## intermetallic Pd4Ag2ZnGa (P4/mmm, No. 123)
DFT-HSE06 results
elastic constant C33: 167.5 GPa
elastic constant C44: 73.81 GPa
Poisson's ratio (Hill): 0.322
longitudinal sound speed in the polycrystalline material: 4.378 km s⁻¹
v_t (polycrystal): 2.241 km s⁻¹
Debye temperature (elastic): 301.3 K

## intermetallic Rh8Cu (I4/mmm, No. 139)
DFT-PBEsol results
elastic constant C33: 415.7 GPa
elastic constant C44: 167.4 GPa
Poisson's ratio (Hill): 0.288
longitudinal sound speed in the polycrystalline material: 6.109 km s⁻¹
v_t (polycrystal): 3.335 km s⁻¹
Debye temperature (elastic): 466.8 K

## AgNi2SbTe4 (I-42m, No. 121)
DFT-r2SCAN results
elastic constant C33: 67.41 GPa
elastic constant C44: 9.54 GPa
Poisson's ratio (Hill): 0.418
longitudinal sound speed in the polycrystalline material: 3.275 km s⁻¹
v_t (polycrystal): 1.231 km s⁻¹
Debye temperature (elastic): 136.8 K

## LaRuFeSi2 (I-4m2)
DFT-r2SCAN results
elastic constant C33: 144.3 GPa
elastic constant C44: 77.80 GPa
Poisson's ratio (Hill): 0.237
longitudinal sound speed in the polycrystalline material: 5.674 km s⁻¹
v_t (polycrystal): 3.331 km s⁻¹
Debye temperature (elastic): 426.6 K

## intermetallic Mg4Pd3Zn (R-3m, No. 166)
DFT-HSE06 results
elastic constant C33: 159.9 GPa
elastic constant C44: 29.54 GPa
Poisson's ratio (Hill): 0.328
longitudinal sound speed in the polycrystalline material: 4.559 km s⁻¹
v_t (polycrystal): 2.308 km s⁻¹
Debye temperature (elastic): 303.6 K

## intermetallic RhPt5Ag4 (P4/mmm, No. 123)
DFT-PBEsol results
elastic constant C33: 243.3 GPa
elastic constant C44: 66.28 GPa
Poisson's ratio (Hill): 0.368
longitudinal sound speed in the polycrystalline material: 4.169 km s⁻¹
v_t (polycrystal): 1.903 km s⁻¹
Debye temperature (elastic): 256.5 K

## magnesium nitride (Mg3N2) (P63/mmc, No. 194)
DFT (LDA) results
elastic constant C33: 221.3 GPa
elastic constant C44: 89.57 GPa
Poisson's ratio (Hill): 0.229
longitudinal sound speed in the polycrystalline material: 9.005 km s⁻¹
v_t (polycrystal): 5.340 km s⁻¹
Debye temperature (elastic): 760.6 K

## B4P2AsSb (P3m1, No. 156)
DFT-r2SCAN results
elastic constant C33: 396.6 GPa
elastic constant C44: 108.7 GPa
Poisson's ratio (Hill): 0.140
empirically estimated Vickers hardness: 20.12 GPa
longitudinal sound speed in the polycrystalline material: 8.356 km s⁻¹
v_t (polycrystal): 5.406 km s⁻¹

## intermetallic Ba4RhAg3 (R-3m, No. 166)
DFT-PBEsol results
elastic constant C33: 58.04 GPa
elastic constant C44: 12.76 GPa
Poisson's ratio (Hill): 0.344
longitudinal sound speed in the polycrystalline material: 2.650 km s⁻¹
v_t (polycrystal): 1.293 km s⁻¹
Debye temperature (elastic): 139.6 K

## lithium tin fluoride (Li2SnF6) (P-31m, No. 162), fixed Li2PbF6 cell
DFT-PBEsol results
elastic constant C33: 97.44 GPa
elastic constant C44: 34.58 GPa
Poisson's ratio (Hill): 0.226
longitudinal sound speed in the polycrystalline material: 4.639 km s⁻¹
v_t (polycrystal): 2.760 km s⁻¹
Debye temperature (elastic): 404.5 K

## intermetallic Sc3Au2Ga (P4/mmm, No. 123)
DFT-r2SCAN results
elastic constant C33: 137.3 GPa
elastic constant C44: 55.86 GPa
Poisson's ratio (Hill): 0.323
longitudinal sound speed in the polycrystalline material: 4.298 km s⁻¹
v_t (polycrystal): 2.196 km s⁻¹
Debye temperature (elastic): 273.4 K

## calcium magnesium zinc silicide (CaMgZnSi2) (I-4m2, No. 119)
HISS results
elastic constant C33: 153.4 GPa
elastic constant C44: 42.65 GPa
Poisson's ratio (Hill): 0.237
longitudinal sound speed in the polycrystalline material: 6.227 km s⁻¹
v_t (polycrystal): 3.657 km s⁻¹
Debye temperature (elastic): 447.5 K

## BaPbTeO6 (P312, No. 149)
DFT-r2SCAN results
elastic constant C33: 92.27 GPa
elastic constant C44: 32.59 GPa
Poisson's ratio (Hill): 0.320
longitudinal sound speed in the polycrystalline material: 4.567 km s⁻¹
v_t (polycrystal): 2.349 km s⁻¹
Debye temperature (elastic): 306.8 K

## indium molybdenum oxide (In2MoO6) (I-42m, No. 121)
DFT-PBEsol results
elastic constant C33: 235.2 GPa
elastic constant C44: 42.76 GPa
Poisson's ratio (Hill): 0.355
longitudinal sound speed in the polycrystalline material: 5.866 km s⁻¹
v_t (polycrystal): 2.778 km s⁻¹
Debye temperature (elastic): 397.1 K

## tin oxide (SnO2) (I-42d, No. 122)
Hartree-Fock results
elastic constant C33: 32.89 GPa
elastic constant C44: 9.45 GPa
Poisson's ratio (Hill): 0.209
longitudinal sound speed in the polycrystalline material: 3.135 km s⁻¹
v_t (polycrystal): 1.902 km s⁻¹
Debye temperature (elastic): 212.3 K
experiment: SnO2 (P42/mnm): Poisson's ratio = 0.29 (single crystal, Voigt-Reuss-Hill average of ultrasonic elastic constants), Debye temperature = 570 K; SnO2 (cassiterite, P42/mnm): longitudinal speed of sound = 6.95 km/s (mean value for mineral), transverse speed of sound = 3.4 km/s

## intermetallic La2Rh3Al (R-3m, No. 166)
DFT-HSE06 results
elastic constant C33: 243.4 GPa
elastic constant C44: 23.67 GPa
Poisson's ratio (Hill): 0.331
longitudinal sound speed in the polycrystalline material: 4.415 km s⁻¹
v_t (polycrystal): 2.217 km s⁻¹
Debye temperature (elastic): 277.1 K

## copper tantalum fluoride (CuTaF6) (P42/mcm, No. 132)
DFT-HSE06 results
elastic constant C33: 52.20 GPa
elastic constant C44: 2.64 GPa
Poisson's ratio (Hill): 0.421
longitudinal sound speed in the polycrystalline material: 2.779 km s⁻¹
v_t (polycrystal): 1.026 km s⁻¹
Debye temperature (elastic): 145.3 K

## potassium lithium zinc telluride (KLiZnTe2) (I-4m2, No. 119)
WC results
elastic constant C33: 39.54 GPa
elastic constant C44: 6.74 GPa
Poisson's ratio (Hill): 0.295
longitudinal sound speed in the polycrystalline material: 2.955 km s⁻¹
v_t (polycrystal): 1.594 km s⁻¹
Debye temperature (elastic): 175.3 K

## Cs2TeO3 (P321)
DFT-PBEsol results
elastic constant C33: 30.59 GPa
elastic constant C44: 5.13 GPa
Poisson's ratio (Hill): 0.341
longitudinal sound speed in the polycrystalline material: 2.515 km s⁻¹
v_t (polycrystal): 1.234 km s⁻¹
Debye temperature (elastic): 139.5 K

## lanthanum zinc silicide (La3Zn4Si2) (P-62m, No. 189)
DFT-PBEsol results
elastic constant C33: 133.5 GPa
elastic constant C44: 61.10 GPa
Poisson's ratio (Hill): 0.321

## intermetallic TaNb2W4Cu (R-3m, No. 166)
DFT-r2SCAN results
elastic constant C33: 398.8 GPa
elastic constant C44: 72.86 GPa
Poisson's ratio (Hill): 0.339
longitudinal sound speed in the polycrystalline material: 4.887 km s⁻¹
v_t (polycrystal): 2.413 km s⁻¹
Debye temperature (elastic): 318.9 K

## intermetallic Zr2Ni4ZnAl (P-3m1, No. 164)
DFT-PBEsol results
elastic constant C33: 248.5 GPa
elastic constant C44: 56.34 GPa
Poisson's ratio (Hill): 0.335
longitudinal sound speed in the polycrystalline material: 5.684 km s⁻¹
v_t (polycrystal): 2.829 km s⁻¹
Debye temperature (elastic): 390.9 K

## intermetallic Ag4Cu3Al (I4/mmm, No. 139)
DFT-r2SCAN results
elastic constant C33: 133.3 GPa
elastic constant C44: 64.78 GPa
Poisson's ratio (Hill): 0.377
longitudinal sound speed in the polycrystalline material: 4.298 km s⁻¹
v_t (polycrystal): 1.913 km s⁻¹
Debye temperature (elastic): 261.9 K

## InAl4NSb4 (I-4, No. 82), at a pressure of 1 GPa
DFT-HSE06 results
elastic constant C33: 107.4 GPa
elastic constant C44: 48.94 GPa
Poisson's ratio (Hill): 0.288
longitudinal sound speed in the polycrystalline material: 5.021 km s⁻¹
v_t (polycrystal): 2.741 km s⁻¹
Debye temperature (elastic): 314.5 K